NaLuPo$_2$ [R-3m], +2.4% axial strain in the [11-20] direction
functional: PET-MAD-S 1.6 (machine-learned potential)
volume: 33 Å³/atom

Hf4GeSi [I422]
functional: rev-vdW-DF2
volume: 19 Å³/atom

Ga2Al2BAs5 [R3m]
functional: PET-OMat-S (machine-learned potential)
volume: 22 Å³/atom

NbPt [Pmma], +0.8% axial strain in the [001] direction
functional: DFT-HSE06
volume: 16 Å³/atom

TiTa$_2$Mn [P4/mmm]
functional: DFT-HSE06
volume: 16 Å³/atom

PF$_5$ (phosphorus pentafluoride) [P6$_3$/mmc], under 1.5 GPa
functional: r2SCAN+D3(BJ)
remark: doubtful: two programs disagree under rVV10
volume: 12 Å³/atom

Rb$_2$NaInI$_4$ [P2/m]
functional: DFT-PBEsol
volume: 42 Å³/atom

Ba3OS2 [P-3m1], +0.8% uniaxial strain along [1-100]
functional: mBEEF
volume: 29 Å³/atom

Ni$_8$N [Fm-3m]
functional: MACE-MPA-0 (machine-learned potential)
volume: 10 Å³/atom

cubic boron nitride, -1.2% axial strain in the [001] direction
functional: PET-MAD-S 1.6 (machine-learned potential)
volume: 6 Å³/atom
experimental value: unstrained BN (F-43m): volume = 5.91 Å³/atom (diffraction)

ordered Mg$_{0.5}$Cd$_{0.5}$S$_{0.25}$Te$_{0.75}$ [Cm], -1.2% equibiaxial strain in (001)
functional: BEEF-vdW
volume: 33 Å³/atom

ZrNi$_2$Si$_2$ [I4/mmm]
functional: DFT-r2SCAN
volume: 14 Å³/atom
experimental value: volume = 13.61 Å³/atom (diffraction)